DFT results

compound & symmetry & system & method & computed bandgap [eV] & experimental value \\
\hline
orthorhombic SiP2 & Pnma & sheet, 2 layers & HISS & 2.39 & bulk SiP2 (Pnma): optical gap = 2.06 eV (5.5 K, A-exciton photoluminescence) \\
NbCo$_{2}$Cu intermetallic & No. 225 & (110) slab, 4.1 Å film & DFT-PBEsol & 0.00 & - \\
BaGaAl intermetallic & No. 187 & (11$\bar{2}$0) slab, 13.3 Å film & r²SCAN+D3(BJ)-ATM & 0.00 & - \\
Rh3Pd & P4/mmm & (110) surface, 7.6 Å film & DFT-r2SCAN & 0.00 & - \\
Cu$_{2}$Al intermetallic & No. 164 & (10$\bar{1}$0) slab, 10.7 Å film & HISS & 0.00 & - \\
Rb$_{2}$BaSn$_{2}$Se$_{4}$ (rubidium barium tin selenide) & No. 12 & (010) slab, 8.5 Å film & TASK & 2.10 & - \\
MoOI$_{3}$Cl & No. 8 & - & r²SCAN+rVV10 & 0.00 & - \\
Sr2P & Fd-3m & (001) surface, 6.2 Å film & DFT-PBEsol & 0.00 & - \\
Ru$_{2}$CoNi$_{2}$Al$_{5}$ intermetallic & No. 123 & - & DFT-HSE06 & 0.00 & - \\
CaNbRh$_{2}$ intermetallic & No. 123 & - & SCAN+rVV10 & 0.00 & - \\
CoPtNiAl intermetallic & No. 160 & (11$\bar{2}$0) slab, 6.7 Å film & DFT-r2SCAN & 0.00 & - \\
ScMo2In4 & I4/mmm & - & DFT-HSE06 & 0.00 & - \\